Simulation summary

* Sb2SeTe2 (space group R3m, #160), nanosheet, 1 layer: HSE06@PBE (remark: doubtful) conduction band minimum below the vacuum level 3.81 eV
* β-Si3N4 (space group P63/m, #176), neutral vacant N site (Va_N) (site 1 of 2), 28-atom cell: PBE+D3 cell spin magnetic moment 1 μB, highest spin moment of any atom 0.269 μB
* CdZnO2(11-20) (space group R3m, #160), 10.1 Å film: DFT-PBEsol surface energy per unit area 0.72 J/m^2
* CaGaGeH(11-20) (space group P3m1, #156), 6.2 Å film: optB86b-vdW conduction band minimum below the vacuum level 3.89 eV
* hexagonal Ti3Sn: DFT-PBEsol near-Fermi-level density of states (DOS, window half-width ≈ 0.2 eV) 1.030 states/eV per atom
* Ga4Al2As5Sb (space group P3m1, #156), Si substitutional on As (Si_As) (site 2 of 5), 1 in 15: DFT-PBEsol (remark: doubtful: it includes the strain energy of another functional's geometry) ΔE_sub 1.51 eV
* HfZrS4 (space group P-3m1, #164), I substitutional on S (I_S) (next to 3 Zr), 1 in 16: rev-vdW-DF2 ΔE_sub 0.64 eV
* CuAl3 (space group C2/m): DFT-PBEsol shortest nearest-neighbor distance 2.638 Å
* TiCrC2(11-20) (space group R-3m, #166), 8.8 Å film: BLYP (remark: doubtful: it includes the strain energy of another functional's geometry) surface energy per unit area 2.12 J/m^2
* InTe (space group P63/mmc), Cd substituting for In, 1 in 16: PBE+D3(BJ) (remark: doubtful: the moment doesn't fit the electron count, so bands are partly filled on this k-mesh) cell spin magnetic moment 0.520 μB, highest spin moment of any atom 0.022 μB
* Ba3Ta2O8 (space group R-3m, #166): DFT (LDA) CBM effective mass 0.42 m_0
* LuAl3(0001) (space group P63/mmc, #194), 9.2 Å film: DFT-r2SCAN surface energy per unit area 1.37 J/m^2
* α-GeS, nanosheet, 4 layers: DFT-r2SCAN (remark: doubtful) mh* (harmonic average over directions) 1.986 m_0
* YN (space group F-43m, #216), neutral vacant N site (Va_N), 32-atom cell: DFT-PBE cell spin magnetic moment 0.999 μB, highest spin moment of any atom 0.063 μB
* Sc2O3, (0001) surface slab, about 7 Å thick: HSE03 conduction band minimum below the vacuum level 3.01 eV
* LiAgTa2Te6 (space group C2/m): DFT-PBEsol E_form -0.36 eV atom⁻¹
* CrMoCN (space group P-6m2, #187), neutral N self-interstitial (N_i), 32-atom cell, from the pure elements: DFT-PBEsol formation enthalpy 3.69 eV
* Cu2InGaO4 (space group P-3m1), Si substituting for Ga, 1 in 4: DFT-PBE ΔE_sub -0.24 eV
* Sr2HfZrO6 (space group I4/m, #87): DFT-PBEsol mean atomic volume 13.6 Å³/atom
* ε-Hf3N2(11-20), 9.7 Å film: PET-MAD-S 1.6 (machine-learned potential) surface energy per unit area 2.57 J/m^2
* TiMo5 (space group P2/m), (100) surface, 10.9 Å film: DFT-PBEsol vacuum work function 3.92 eV
* NbNiAl2(100) (space group I-4m2, #119), 3.8 Å film: DFT (LDA) (remark: doubtful: it includes the strain energy of another functional's geometry) surface energy per unit area 2.09 J/m^2
* Pd3B (space group Pnma): DFT-PBEsol cell length a 5.456 Å, b 7.541 Å, unit-cell edge length c 4.827 Å; vs experiment: a = 5.46, b = 7.56, c = 4.842 Å (diffraction, on the paper's own axes)
* HfNbO4(101) (space group P4/mmm, #123), 5.8 Å film: DFT-PBE near-Fermi-level density of states (DOS, window half-width ≈ 0.2 eV) 0.718 states/eV per atom
* Si2GeN4 (space group P21/m): DFT (LDA) E_form -1.10 eV atom⁻¹
* NaNCO(11-20) (space group R3m, #160), 8.6 Å film: DFT-PBEsol (remark: doubtful: it includes the strain energy of another functional's geometry) surface energy per unit area 0.22 J/m^2
* Fe4Pt2NiPdB4 (space group Amm2, #38): PET-OMat-S (machine-learned potential) (remark: doubtful: the cells may differ in a second way, such as a distortion that only some of them made, so their differences needn't come from the stated change) mixing energy relative to Fe2PtNiB2 and Fe2PtPdB2 in the Fmm2 structure -18.02 meV per atom
* zinc-blende ZnS(110) (space group F-43m, #216), 5.7 Å film: PBE0@PBE conduction band minimum below the vacuum level 3.05 eV; vs experiment: electron affinity 3.8 eV ((110) face, photoemission ionisation energy minus band gap)
* TiTaSi2 (space group P-6m2, #187), neutral vacant Si site (Va_Si), 36-atom cell, from the pure elements: PET-MAD-S 1.6 (machine-learned potential) formation enthalpy 0.90 eV
* GeBi2Se4 (space group R3m, #160): r²SCAN+rVV10 mh* (harmonic average over directions) 0.459 m_0
* LiAgCl2(11-20) (space group R-3m, #166), 3.7 Å film: DFT-PBEsol ionization energy 7.14 eV
* tetragonal YC2(100) (space group I4/mmm, #139), 9.1 Å film: DFT-r2SCAN surface energy per unit area 1.35 J/m^2